DFT results

1. monoclinic W2GeSiO8 [C2/m]: SevenNet-0 (machine-learned potential) bulk modulus 221 GPa
2. SnTiS4 [P-3m1]: PBE+D3(BJ) bulk modulus 40 GPa
3. rhombohedral Y3Sc2Al2N7 [R3m]: PET-OMat-S (machine-learned potential) bulk modulus 178 GPa
4. cubic zinc monoxide [F-43m]: PBE bulk modulus 130 GPa [experiment: ZnO (hexagonal, P63mc): bulk modulus 143 GPa (293 K, polycrystal average from single-crystal data)]
5. hexagonal TaVN2 [P-6m2]: PBEsol bulk modulus 351 GPa
6. hexagonal NbSiC2 [P63mc]: PBE bulk modulus 190 GPa
7. monoclinic Pb2SSeTe2 [C2/m]: SevenNet-0 (machine-learned potential) bulk modulus 12 GPa
8. tetragonal LiAgF2 [P4/mmm]: SevenNet-0 (machine-learned potential) bulk modulus 54 GPa
9. monoclinic CaZnO2 [Cm]: MACE-MPA-0 (machine-learned potential) bulk modulus 93 GPa
10. rhombohedral Na4PtPd [R-3m]: PBEsol bulk modulus 22 GPa
11. cubic lanthanum dihydride: LDA bulk modulus 70 GPa [experiment: bulk modulus 66.7 GPa (at room temperature, by high-pressure x-ray diffraction)]
12. cubic YGa3N4 [Pm-3m], at the lattice parameters of YSc3N4: LDA bulk modulus 132 GPa
13. trigonal HfTi2Mo3N6 [P3m1]: PET-OMAD-S (machine-learned potential) bulk modulus 301 GPa
14. Be3CuO4 [Amm2]: SevenNet-0 (machine-learned potential) (remark: doubtful: the cell is unstable against strain in DFT) bulk modulus 156 GPa
15. MoIrAgCu [P3m1]: MACE-MPA-0 (machine-learned potential) bulk modulus 154 GPa
16. cubic MnCu3 [Pm-3m]: MACE-MPA-0 (machine-learned potential) (remark: not the ground state) bulk modulus 125 GPa
17. orthorhombic Zn3SeTe2 [Imm2]: Stillinger-Weber (force field) bulk modulus 69 GPa
18. monoclinic Sn3CO8 [C2]: SevenNet-0+D3(BJ) (machine-learned potential) bulk modulus 107 GPa
19. rhombohedral Bi3AlO6 [R3]: SevenNet-l3i5 (machine-learned potential) bulk modulus 93 GPa
20. cubic PtAu [Pm-3m]: LDA bulk modulus 243 GPa
21. cubic perovskite PbMoO3 [Pm-3m]: PBE bulk modulus 186 GPa
22. Ni3Pd3Sb2 [I-4m2]: MACE-MPA-0 (machine-learned potential) bulk modulus 141 GPa
23. Na2NiF6 [Fm-3m]: PBEsol bulk modulus 35 GPa
24. YScN2 [P-1]: PET-MAD-S 1.6+D3(BJ) (machine-learned potential) bulk modulus 164 GPa
25. monoclinic ScSbSeTe2 [Cm]: PET-MAD-S 1.6+D3(BJ) (machine-learned potential) bulk modulus 34 GPa
26. Cd4SnSeTe4 [R3m]: PET-OMAD-S (machine-learned potential) bulk modulus 51 GPa
27. monoclinic YSc2In3N6 [Cm]: PET-OMat-S+D3(BJ) (machine-learned potential) bulk modulus 178 GPa
28. orthorhombic GaBAsSb [Pmm2]: PET-OMat-S (machine-learned potential) bulk modulus 73 GPa
29. rock-salt titanium(IV) carbide [Fm-3m]: PBE bulk modulus 254 GPa [experiment: bulk modulus 242.2 GPa (rock-salt)]
30. cubic NaLiZr4O8 [F-43m]: PET-OMat-S (machine-learned potential) bulk modulus 99 GPa
31. trigonal InSc3Al2N6 [P3m1]: PET-MAD-S 1.6 (machine-learned potential) bulk modulus 160 GPa
32. trigonal PbPtS4 [P-3m1]: optB88-vdW bulk modulus 45 GPa